Simulation summary

Within DFT-PBEsol, a sheet of LuNbN2Br2 (remark: doubtful) is found to have a formation energy of -1.54 eV atom⁻¹.
GeSi5C6 in Cm (on the lattice of PbSi5C6) was studied in HSE06@PBE, where its computed Eg^dir equals 2.549 eV.
Within DFT-PBEsol, ordered Hf0.25Zr0.75O2 in Pmm2 (-0.8% uniaxial strain along [010]) (remark: doubtful) is found to have a harmonic mean of the directional hole effective masses of 1.186 m₀.
Within revPBE, B2 cesium chloride (+0.5% biaxial strain in the (001) plane) is found to have a strain energy of 0.224 meV per atom and a half-trace of the in-plane stress tensor (compression negative) of 0.188 GPa.
Ge5C in P-62m was studied in GFN1-xTB (tight binding), where its atomic volume equals 19.7 Å^3/atom.
Within PET-OMAD-S (machine-learned potential), a two-dimensional crystal of Bi3SbTe6 is found to have a formation energy of -0.18 eV atom⁻¹.
When HfC (Fm-3m) is measured, the Poisson's ratio is 0.18 (298 K) and the Debye temperature is 461 K (NaCl type, 298 K, diffraction, X-ray Debye-Waller factors). rock salt hafnium monocarbide was studied in rVV10, where its Poisson's ratio (Voigt–Reuss–Hill average) equals 0.197, its longitudinal sound velocity vl (polycrystalline) equals 6.175 km s⁻¹, its transverse sound velocity vt of the polycrystalline aggregate equals 3.792 km s⁻¹ and its Debye characteristic temperature from elastic data equals 532.6 K.
Within DFT-PBE, ordered Ge0.5Sn0.5Se0.5Te0.5 in R3m is found to have an atomic volume of 28.3 Å^3/atom.
Within SevenNet-0 (machine-learned potential), Sn2CdSeTe2 in P3m1 is found to have a GH of 14.30 GPa, an aggregate Young's modulus Y (VRH) of 38.63 GPa, an elastic modulus C11 of 56.78 GPa, an elastic modulus C12 of 34.15 GPa, an elastic modulus C13 of 36.08 GPa and an elastic modulus C33 of 62.56 GPa.
rock salt scandium mononitride in Fm-3m (+2% biaxial strain in the (001) plane, other dimensions held) was studied in SevenNet-l3i5 (machine-learned potential), where its lowest ω_opt(Γ) (< 0 if imaginary) equals 273.3 1/cm.
ordered Sn0.25Ge0.75 in P-3m1 was studied in DFT-PBE (remark: without LO-TO splitting), where its top zone-centre optical mode equals 261 1/cm.
YGaP2 in P3m1 was studied in r²SCAN+rVV10, where its formation energy equals -0.72 eV atom⁻¹.
Within DFT-r2SCAN, Cu5Pt in C2/m (+1% uniaxial strain along [001], other dimensions held) is found to have a density of states within about 0.2 eV of the Fermi energy of 0.305 states/eV per atom, a strain energy of 0.833 meV per atom and a longitudinal stress in uniaxial tension (+) or compression (−) of 2.686 GPa.
Experimentally, unstrained BAs (F-43m) has a volume of 13.63 Å³/atom (diffraction). w-boron arsenide (+1.2% biaxial strain in the (0001) plane) was studied in DFT-PBEsol, where its atomic volume equals 13.9 Å^3/atom.
Within MACE-MPA-0 (machine-learned potential), CuAuO in Cmme (remark: doubtful: it relaxed to a cell whose proportions differ from the given one's by over 8%) is found to have a highest zone-center phonon frequency of the computed cell of 545.3 1/cm.
In experiments on BiFeO3 (perovskite), the saturation moment per atom is 0.01 μB (in a saturating field, 5 K, weak ferromagnetism of canted antiferromagnet, epitaxial film, SQUID magnetometry). Within SCAN, rhombohedral BiFeO3 in R3c is found to have a net magnetization of 0.00 μB per atom.
As measured, NiTiSb (F-43m) has a volume of 16.87 Å³/atom (diffraction). NiTiSb in F-43m was studied in DFT-PBEsol, where its atomic volume equals 16.9 Å^3/atom.
Within DFT-PBEsol, ZrAl2BaO6 in R32 is found to have a harmonic mean of the directional hole effective masses of 1.031 m₀.
Within DFT-r2SCAN, Al2GaB3N6 in P3m1 is found to have a lattice parameter a of 2.861 angstrom, a unit-cell edge length c of 14.10 angstrom, a density ρ of 3.990 g/cm³ and an average nearest-neighbor distance of 1.658 angstrom.
Within DFT-PBEsol, MgZrBi2 in R-3m (+1% uniaxial strain along [0001]) is found to have an atomic volume of 26.9 Å^3/atom.
cadmium metastannate in C2/m was studied in LAK, where its average electron effective mass equals 0.22 m₀.
Within DFT-PBE, K4P3Br3 in Cm (at 4.5 GPa) is found to have a computed Eg^dir of 1.122 eV.
Within DFT-PBEsol, Ga6Zn3Nb4Si3 in Pmm2 is found to have a density of states within about 0.4 eV of the Fermi energy of 0.280 states/eV per atom.
ordered Hg0.125Zn0.875Te in Pm was studied in DFT-r2SCAN, where its average electron effective mass equals 0.10 m₀.
Experimentally, unstrained LaGaO3 (R-3c) has a volume of 11.91 Å³/atom (diffraction). Within PET-OMAD-S+D3(BJ) (machine-learned potential), rhombohedral lanthanum gallate (+2.4% biaxial strain in the (0001) plane) is found to have an atomic volume of 12.0 Å^3/atom.
Within LAK, ordered YGa0.5In0.5N2 in R3m (on the lattice of Y2ScInN4) is found to have a computed energy gap of 1.75 eV.
Within DFT-PBEsol, Pb2C in Imma is found to have an atomic volume of 24.0 Å^3/atom.
ordered CuIn0.5Ga0.5O2 in P-3m1 was studied in WC, where its average electron effective mass equals 0.47 m₀.
HfGe4SiN8 in R3m was studied in DFT (LDA), where its computed energy gap equals 1.93 eV.
SnHf3S8 in P-3m1 (+3% biaxial strain in the (0001) plane) was studied in PBE+D3(BJ), where its average electron effective mass equals 0.61 m₀.
Within DFT-PBEsol, AgPdNi2Si4 in Pm is found to have a density ρ of 6.731 g/cm³, an average nearest-neighbor distance of 2.348 angstrom, a lattice parameter a of 5.431 angstrom, a unit-cell parameter b of 3.426 angstrom, a unit-cell edge length c of 5.887 angstrom and a conventional-cell β of 90.53 deg.
ordered Sn0.25Ge0.75O2 in C2/m (+1% uniaxial strain along [001]) was studied in GW (G0W0 from PBE), where its computed Eg^dir equals 3.494 eV.